Within RPBE, CoNiGe₂(010) surface (space group Pmn2₁, No. 31) (film thickness 21.3 Å) is found to have a calculated band gap of 0.0 eV.
Within HSE06@PBE, a 2D form of Bi₂Te₂S (space group R3m, No. 160) (2L) is found to have a calculated band gap of 0.9 eV. In experiments on bulk Bi2Te2S (R-3m), the band gap is 0.22 eV (polycrystal, from the Seebeck coefficient against temperature).
The (100) surface of argutite (GeO₂) (film thickness 11.1 Å) was studied in HSE03, where its calculated band gap equals 3.7 eV. As measured, bulk GeO2 (rutile, P42/mnm) has a band gap of 4.6 eV.
Within DFT-HSE06, half-Heusler YNiBi(110) surface (film thickness 6.8 Å) (remark: doubtful: the step to a band edge, which was taken from another method's bands, may not hold here) is found to have a calculated band gap of 0.0 eV.
Al₄PAs₂Sb (space group P3m1, No. 156) was studied in PBE0@PBE, where its calculated band gap equals 1.9 eV.
A sheet of InGaSSe (space group R3m) (3 layers) was studied in PBE0@PBE, where its calculated band gap equals 2.2 eV.
A 2D form of orthorhombic GeS (1 monolayer) was studied in HSE06@PBE, where its calculated band gap equals 2.3 eV. In the lab, GeS (Pnma) shows a band gap of 1.6 eV (nanostructure, 60 layers, absorption edge).
A sheet of HfZrS2Se2 (space group Cm) (1 layer) was studied in HSE06@PBE, where its calculated band gap equals 1.6 eV.
Within HSE06@PBE, the (100) surface of Nb2CO2Se (space group P21) (10.9 Å film) is found to have a calculated band gap of 1.6 eV.
Within DFT-r2SCAN, Ca5CdO6 (space group P2/m) is found to have a calculated band gap of 3.6 eV.
Within DFT-PBE, PdNiSi(10-10) surface (space group P-62m, No. 189) (film thickness 5.3 Å) is found to have a calculated band gap of 0.0 eV.
Within DFT-PBEsol, HfZrTi₄N₆(100) surface (space group C2/m, No. 12) (film thickness 9.2 Å) is found to have a calculated band gap of 0.0 eV.
Within DFT-r2SCAN, a film with its surfaces parallel to the (0001) planes of SiO₂ (about 7 Å thick, with selenium in place of the outermost oxygen) is found to have a calculated band gap of 2.8 eV.
Within AM05, LaY₂Se₃ (space group Immm, No. 71) is found to have a calculated band gap of 0.0 eV.
Sn2SiGeO8 (space group Immm) was studied in HSEsol, where its calculated band gap equals 3.3 eV.
A 2D form of Al₃Ga₅Te₂Se₂S₄ was studied in PBE0+D3(BJ)-ATM, where its calculated band gap equals 3.2 eV.
Within GW (G₀W₀@PBE), calcite-type InBO₃ (space group R-3c, No. 167) is found to have a calculated band gap of 4.9 eV. In the lab, it shows a band gap of 5.4 eV (powder).
antifluorite Na₂O(111) surface (film thickness 16.0 Å) was studied in DFT (LDA), where its calculated band gap equals 1.7 eV.
Sn₂CGe(11-20) surface (space group R3m, No. 160) (film thickness 7.8 Å) was studied in revPBE, where its calculated band gap equals 0.2 eV.
Within DFT-HSE06, a 2D form of Bi₂S₃ is found to have a calculated band gap of 1.7 eV.
Within HSE06@PBE, a 2D form of W₂MoS₆ (space group Cm, No. 8) (2L) is found to have a calculated band gap of 1.9 eV.
Within DFT-PBEsol, ordered Si₀.₃₇₅Ge₀.₆₂₅ (space group P-43m, No. 215) is found to have a calculated band gap of 0.3 eV.
Within DFT-HSE06, chalcopyrite CuAlS₂(110) surface (film thickness 9.4 Å) is found to have a calculated band gap of 2.6 eV. Experiment gives bulk CuAlS2 (I-42d) a band gap of 3.5 eV (optical absorption and thermoreflectance).
R8 Sn(11-20) surface (space group R-3, No. 148) (slab thickness 18.3 Å, H-passivated) was studied in RPBE+D3, where its calculated band gap equals 0.0 eV. Experiment gives bulk Sn (α) a band gap of 0.0 eV (300 K, direct).